Calculated properties

Crystal; Space group; Case; Theory; Remark; Result; experimental value
monoclinic zirconium oxide; -; shear strain of +6.75% between the [100] and [010] directions; HSE06 hybrid DFT; -; m_e* 1.87 m0; -
Ga2In3P5; C2; -; HSE06 hybrid DFT; -; computed E_g 1.84 eV; -
S (sulphur); P3121; -; DFT (PBEsol); -; "mass density 2.137 g/cc; average nearest-neighbour interatomic distance 2.069 Å; lattice parameter c 4.387 Å; mean bond length between the S site and its 2 nearest neighbours 2.069 Å"; S (rhombic α, Fddd): density = 2.07 g/cm³ (293 K)
CdAsI; P21/m; +1.5% biaxial strain in the (001) plane; DFT-LDA; -; "DOS near E_F (about ±0.2 eV) 0.186 states/eV per atom; E_strain 1.935 meV per atom; mean in-plane stress σ_∥ (positive = tensile) 0.651 GPa"; -
CaCoMoO6Sr; P4/n; -; r2SCAN meta-GGA; -; volume 11.9 Å³/atom; -
BaN3W; C2/m; -; HSE06 hybrid DFT; -; computed E_g^dir 2.076 eV; -
YSc2Al2N5; R3m; -2% biaxial strain in the (0001) plane; DFT-LDA; doubtful: the gap is so narrow that the bands may be crossed or inverted; computed E_g 0.02 eV; -
CdSeO4 (cadmium selenate); Cmcm; -; HSE06 hybrid DFT; -; volume 14.7 Å³/atom; -
Cl4OTe; I4/m; -; rev-vdW-DF2; -; compression modulus 23 GPa; -
LN-type zinc metatitanate; -; -; HSE06 hybrid DFT; -; E − E(R-3 order, 25% unlike pairs) 27.86 meV per atom; -
Ag3Cu3In2Sn2; Pm; -; PET-OMat-S (machine-learned potential); -; "shear modulus (VRH average) 18.38 GPa; Hill Young's modulus E_H 50.73 GPa; VRH Poisson's ratio 0.380; longitudinal acoustic velocity (polycrystalline average) 3.354 km/s; shear sound speed (polycrystalline) 1.476 km/s; Debye characteristic temperature from elastic data 184.9 K"; -
PtSnZn; F-43m; -; HSE06 hybrid DFT; -; lowest Γ-point phonon frequency excluding acoustic modes (imaginary reported as negative) 139.8 cm-1; -
Co2CuNi2Ru2; Pm; -; SevenNet-l3i5 (machine-learned potential); -; volume 12.0 Å³/atom; -
GaIn2SSe2; P3m1; -; SevenNet-l3i5+D3(BJ) (machine-learned potential); -; "shear modulus (VRH average) 12.20 GPa; Hill Young's modulus E_H 32.43 GPa; stiffness matrix element C11 68.91 GPa; stiffness matrix element C12 34.37 GPa; stiffness matrix element C13 13.14 GPa; stiffness matrix element C33 42.48 GPa"; -
AtI7Sn4; Cm; with the lattice vectors of Pb4AtI7; HSE12; -; m_e* 0.33 m0; -
AuCo4Ga5; P4/mmm; -; r2SCAN meta-GGA; -; net magnetic moment μ 0.21 Bohr magnetons per atom; -
BeCd2SeTe2; Imm2; -; SevenNet-0+D3(BJ) (machine-learned potential); without LO-TO splitting; top zone-centre optical mode 441 cm-1; -
Hf5W4; I4/mmm; -; BEEF-vdW; -; computed E_g 0.00 eV; -
tetragonal cesium lead tribromide; -; biaxially strained by -1.2% in the (001) plane; HSE06 hybrid DFT; -; computed E_g 2.45 eV; -
Co5Ga6V; Immm; (010) plane strained biaxially by +3%, remaining dimensions unchanged; r2SCAN meta-GGA; -; "DOS near E_F (about ±0.4 eV) 0.508 states/eV per atom; spin polarisation of the electronic states near the Fermi level 1.85 %; largest local magnetic moment (spin contribution) 1.778 μ_B"; -
A15 Mo3Pt; -; biaxially strained by +2% in the (001) plane; MS1; -; volume 15.8 Å³/atom; unstrained Mo3Pt (Pm-3n): volume = 15.50 Å³/atom (diffraction)
Pb4SSe2Te; Imma; Imma chemical order, 62% hetero-pairs; r2SCAN meta-GGA; -; formation enthalpy -0.60 eV/atom; -
Sn5SiGe6; P3m1; -1% biaxial strain in the (0001) plane; r2SCAN meta-GGA; -; "DOS near E_F (about ±0.4 eV) 0.059 states/eV per atom; E_strain 2.643 meV per atom; mean in-plane stress σ_∥ (positive = tensile) -1.409 GPa"; -
rock-salt CdTe; Fm-3m; -; HSE06 hybrid DFT; -; volume 28.0 Å³/atom; CdTe (F-43m): volume = 34.01 Å³/atom (diffraction)
Pb3S2Te; P-3m1; P-3m1 chemical order, 17% hetero-pairs; B1WC; doubtful: it includes the strain energy of another functional's geometry; E − E(P-3m1 order, 33% unlike pairs) -0.310 meV per atom; -
Bi2CdSn; Fm-3m; at a pressure of 3 GPa; HSEsol; -; "DOS near E_F (about ±0.2 eV) 0.500 states/eV per atom; mean Fermi velocity ⟨v_F⟩ 9.880 10⁵ m/s"; -
ErPO4; I41/amd; -; OFR2; -; largest local magnetic moment (spin contribution) 2.863 μ_B; -
C3Ge4Si5; Pm; at a pressure of 12 GPa; M05; -; computed E_g^dir 0.553 eV; -
C40 CrSi2; P6222; +1% uniaxial strain along [0001]; HSE06 hybrid DFT; -; computed E_g^dir 1.494 eV; unstrained CrSi2 (P6222): smallest direct gap = 0.67 eV (optical absorption)
CdS (cadmium(II) sulfide); R3m; uniaxial [1-100] strain of -1.5%; DFT (PBEsol); -; "harmonic average of the effective mass of holes over crystal directions 0.319 m0; E_strain 0.943 meV per atom; uniaxial stress (+ tensile, − compressive) -0.717 GPa"; unstrained CdS (P63mc): hole mass = 0.8 m_e (density-of-states)
C2In4SnTe; P-6m2; -; TM; -; volume 19.6 Å³/atom; -
Rb3SbBr6; Fm-3m; at 6 GPa; r2SCAN meta-GGA; -; "a-axis lattice constant 11.10 Å; mass density 4.161 g/cc; average nearest-neighbour interatomic distance 2.941 Å; shortest Br nearest-neighbour distance 2.667 Å; distance from Br to its farthest first-shell neighbor 2.667 Å; volumetric strain -20.35 %"; -